{"formula": "K2GaInO4", "sg": "P2/m, no. 10", "xc": "GW (G0W0@HSE06)", "computed smallest direct gap [eV]": 4.971}
{"formula": "FrRb2I2Br", "sg": "Cm, no. 8", "xc": "r²SCAN", "lowest q = 0 optical phonon frequency ν_opt (minus sign if imaginary) [1/cm]": 22.45, "average ε_∞": 2.615, "direction-averaged n(0)": 1.617}
{"formula": "barium monoferrite (BaFe2S4)", "sg": "I4/m, no. 87", "xc": "HSE", "cell volume per atom [A^3/atom]": 24}
{"formula": "KRhSe2", "sg": "R-3m, no. 166", "xc": "PBEsol on HSE06 bands + spin-orbit coupling", "directionally averaged electron mobility at room temperature [cm²/Vs]": 225.4, "electron mobility perpendicular to the c axis at room temperature [cm²/Vs]": 281.8, "c-axis electron mobility at room temperature [cm²/Vs]": 112.5}
{"formula": "Na2AcYTe4", "sg": "P2/m", "xc": "r²SCAN", "remark": "doubtful", "CBM effective mass [mₑ]": 0.48}
{"formula": "K2PdS3", "sg": "C2/m, no. 12", "xc": "AM05", "remark": "doubtful: it includes the strain energy of another functional's geometry", "enthalpy of formation [eV atom⁻¹]": -0.5}
{"formula": "Cr4Mg", "sg": "P-1, no. 2", "xc": "SCAN", "near-Fermi-level density of states (DOS, window half-width ≈ 0.4 eV) [states/eV per atom]": 0.858}
{"formula": "RaAu2Cl6", "sg": "Immm", "xc": "PET-MAD-S 1.6 (machine-learned potential)", "cell volume per atom [A^3/atom]": 28}
{"formula": "RhCu", "sg": "R-3m, no. 166", "xc": "GGA-PBEsol", "ρ(300 K) [uOhm cm]": 9}
{"formula": "RbTaSe2", "sg": "P-6m2", "xc": "r²SCAN", "enthalpy of formation [eV atom⁻¹]": -1.0}
{"formula": "BaMnGe", "sg": "P4/nmm, no. 129", "case": "at 2 GPa", "xc": "r²SCAN", "remark": "doubtful: it relaxed to a cell whose proportions differ from the given one's by over 8%", "near-Fermi-level density of states (DOS, window half-width ≈ 0.2 eV) [states/eV per atom]": 0.601, "electron spin polarization in an energy window around E_F [%]": -7.11, "largest single-site spin moment (m_max) [Bohr magnetons]": 4.080, "experiment": "BaMnGe (P4/nmm) at ambient pressure: ordered moment = 3.7 μB (powder, for Mn, neutron diffraction)"}
{"formula": "Fr2CsAgF6", "sg": "Fm-3m, no. 225", "xc": "PBEsol+SOC", "near-Fermi-level density of states (DOS, window half-width ≈ 0.2 eV) [states/eV per atom]": 0.895}